Calculated properties

CdIn4Sb4S [#8], Ge(Sb) (site 4 of 4), 1/12 substitution by PET-OMAD-S (machine-learned potential) => ΔE_sub 0.88 eV
gurimite (Ba3V2O8), Sr(Ba) (10-fold site), 16.7% Sr doping by DD-RSH-CAM+SOC => computed largest gap near E_F 7.377 eV, computed E_LUMO − E_HOMO 7.377 eV; vs observed: undoped Ba3V2O8 (R-3m): band gap 3.57 eV (powder, UV-vis diffuse reflectance)
HfFeB4 [#65] by PBEsol+DMFT => highest long-lived on-site d-electron moment in the paramagnetic (PM) phase 0.215 μB, max. d-shell μ_inst 1.672 μB
Zr2WVC4 [#160] by PET-OMAD-S (machine-learned potential) => ΔE_f -0.57 eV atom⁻¹
MnAu6Ag2 [C2/m] by GGA-PBEsol => compression modulus 154 GPa
Ru2CoNi2Al5 [#123] by r²SCAN => electronic density of states near the Fermi level (within about 0.4 eV) 0.428 states/eV per atom, spin polarization around the Fermi energy 6.62 %, largest on-site spin moment 0.719 μB
Sc3Zr, (0001) film, about 8 Å thick, with Y for the outermost Sc by GGA-PBEsol => workfunction 3.69 eV
HfZrTiVTe8 [#8] by r²SCAN+D3(BJ) => mass density 6.771 g/cc, mean nearest-neighbour (NN) spacing 2.811 Å, a-axis lattice constant 27.13 Å, lattice constant b 3.853 Å, lattice parameter c 6.728 Å, conventional-cell β 104.4 deg
Rb2MgCl2Br2 [#139] by r²SCAN => electron effective mass m* 0.38 m_e
LaGa6Al [#123], neutral H(i), 32-atom cell, chemical potentials of the pure elements by r²SCAN => formation energy E_f 0.90 eV
Mg2Pd2In3 [#12], (100)-oriented surface, 4.6 Å thick layer by r²SCAN (remark: doubtful) => electronic density of states near the Fermi level (within about 0.2 eV) 0.516 states/eV per atom
MoTlOCl4 [#5] by r²SCAN+rVV10 => ΔE_f -1.43 eV atom⁻¹
Ta2Mo [#123] by MACE-MPA-0 (machine-learned potential) => G_VRH 63.56 GPa, Young's modulus (Voigt–Reuss–Hill average) 175.6 GPa, c11 394.1 GPa, c12 174.6 GPa, c13 175.0 GPa, c33 386.0 GPa
CuSiO3 [#51], substitutional vanadium on the Si site, 1/8 substitution by r²SCAN (remark: not the ground state; doubtful) => total magnetization of the cell 7 μB, largest on-site spin moment 0.722 μB
Cr2Mn3Al [#123], Mo(Cr), 1/8 substitution by r²SCAN => a-axis lattice constant 2.829 Å, lattice parameter c 8.567 Å, ΔV/V (per-atom volumes) 1.897 %
Ge4Si3 [#119], neutral H(i), cell size N_atoms = 28 by rev-vdW-DF2 => computed E_LUMO − E_HOMO 0.000 eV
cristobalite SiO2 [#92] by r²SCAN => computed bandgap energy 6.34 eV; vs observed: SiO2 (quartz, P3121): band gap 9.0 eV (approximate)
La2Ru5Si4 [#69], neutral Si(i), 33-atom cell, chemical potentials of the pure elements by HSE (remark: doubtful: it includes the strain energy of another functional's geometry) => formation energy E_f 1.72 eV
Ca2Rh3NiGa4 [#115], neutral Rh(Ga) (site 3 of 3), cell size N_atoms = 30 by GAM => electronic density of states near the Fermi level (within about 0.4 eV) 0.505 states/eV per atom
CuAl2-type FeGe2, Sb(Fe), 1/8 substitution by HSE (remark: doubtful: it includes the strain energy of another functional's geometry) => ΔE_sub 2.33 eV
BiTeS [#12] by HSE (remark: doubtful: the k-mesh, or the interpolation on it, may be too coarse) => computed bandgap energy 0.00 eV
Fe4Pt2Ni [#107] by GGA-PBEsol => electronic density of states near the Fermi level (within about 0.4 eV) 1.038 states/eV per atom, spin polarization around the Fermi energy -8.51 %, largest on-site spin moment 2.735 μB
RbAgO2 [#63], (100)-oriented surface, 11.6 Å thick layer by r²SCAN+rVV10 => E_vac − E_CBM 3.25 eV
AlB2-type YB2 [P6/mmm] by r²SCAN => atomic volume 12.1 Å³ per atom; vs observed: volume 12.12 Å³/atom (diffraction)